DFT results

1. K2PdCl4 (P4/mmm), +2.4% biaxial strain in the (100) plane: PET-OMAD-S (machine-learned potential) energy difference ΔE with respect to the unstrained lattice 3.017 meV atom⁻¹, average in-plane stress (tensile positive) 0.670 GPa
2. 10H-carborundum (P3m1), external pressure of 10 GPa: Tersoff (force field) mean atomic volume 9.7 Å3/atom [measured: SiC (P3m1) at ambient pressure: volume 10.34 Å³/atom (diffraction)]
3. TaCu (Pm-3m), relaxed from the CsCl structure type: PBE incompressibility 187 GPa
4. Ca3VCAs2 (P-6m2): r2SCAN electronic density of states near the Fermi level (within about 0.2 eV) 0.489 states/eV per atom, degree of spin polarisation around EF 25.37 %, largest atomic spin magnetic moment 2.002 μ_B
5. TaSbSe5 (I4mm): LAK (remark: doubtful: it includes the strain energy of another functional's geometry) E_form 0.11 eV atom⁻¹
6. Si5Ge7 (C2): PBEsol directionally averaged hole effective mass (harmonic mean) 0.294 mₑ
7. Hf4Nb3 (Imm2): PET-OMat-S (machine-learned potential) lowest zone-centre optic mode frequency (negative when imaginary) -72.40 cm-1
8. gamma-diindium trisulfide: PBE+D3(BJ) lowest zone-centre optic mode frequency (negative when imaginary) -90.34 cm-1
9. Zr2InS3 (P-3m1), external pressure of 1 GPa: LDA mean atomic volume 19.8 Å3/atom
10. Al3AsSb2 (P3m1): PBEsol directionally averaged hole effective mass (harmonic mean) 0.182 mₑ, G_VRH 31.16 GPa, aggregate Young's modulus Y (VRH) 79.32 GPa, elastic stiffness coefficient c11 104.3 GPa, elastic stiffness coefficient c12 36.54 GPa
11. Mo2VReS8 (P-6m2), +1% biaxial strain parallel to (0001): PBE+D3(BJ) net magnetic moment μ 0.11 Bohr magnetons per atom
12. Zn4TeSSe2 (P3m1), +1% biaxial strain in the (0001) plane: PET-OMAD-S (machine-learned potential) energy difference ΔE with respect to the unstrained lattice 1.662 meV atom⁻¹, average in-plane stress (tensile positive) 1.142 GPa
13. ZnGeSn2P4 (I-4): PET-MAD-S 1.6 (machine-learned potential) elastic stiffness coefficient c11 94.51 GPa, elastic stiffness coefficient c12 44.43 GPa, elastic stiffness coefficient c13 41.19 GPa, elastic stiffness coefficient c33 37.27 GPa, elastic stiffness coefficient c44 25.48 GPa
14. zinc-blende SiGe (F-43m): optB88-vdW mean atomic volume 22.2 Å3/atom
15. Ga3Al2As4P (R3m): PET-OMat-S (machine-learned potential) lowest zone-centre optic mode frequency (negative when imaginary) 46.87 cm-1
16. NbMo2CrN4 (P2/m), uniaxial strain ε = +0.75% along [100]: PET-OMat-S (machine-learned potential) mean atomic volume 9.9 Å3/atom
17. InGaNAs (P3m1): PBEsol mean atomic volume 18.9 Å3/atom
18. CsRbGa2BrCl5 (Imm2): PBE+D3 E_form -1.61 eV atom⁻¹
19. NaLaSn2O6 (P4/mmm), external pressure of 12 GPa: PBE mean atomic volume 12.7 Å3/atom
20. CoPt3Cu2 (P3m1), -4.5% biaxial strain in the (11-20) plane, other dimensions held: revPBE electronic density of states near the Fermi level (within about 0.2 eV) 0.678 states/eV per atom, degree of spin polarisation around EF -38.23 %, largest atomic spin magnetic moment 1.764 μ_B
21. CoPt2Cu (R3m): EAM (force field) G_VRH 59.34 GPa, aggregate Young's modulus Y (VRH) 161.4 GPa, elastic stiffness coefficient c11 299.1 GPa, elastic stiffness coefficient c12 163.4 GPa, elastic stiffness coefficient c13 132.3 GPa, elastic stiffness coefficient c33 284.0 GPa
22. Ta3SbS10 (P4mm): MACE-MPA-0 (machine-learned potential) lowest zone-centre optic mode frequency (negative when imaginary) -103.1 cm-1
23. Pd2Ni2GeSi3 (Pm): MS2 electronic density of states near the Fermi level (within about 0.2 eV) 0.289 states/eV per atom
24. InAlP2 (P-4m2), -1% uniaxial strain along [110]: PBE lattice parameter a 4.030 Å, cell parameter along the c axis 5.747 Å, density ρ 3.626 g/cc, avg. NN distance rNN 2.440 Å, minimum distance from P to its nearest neighbors 2.402 Å, largest P–ligand distance in the first coordination shell 2.551 Å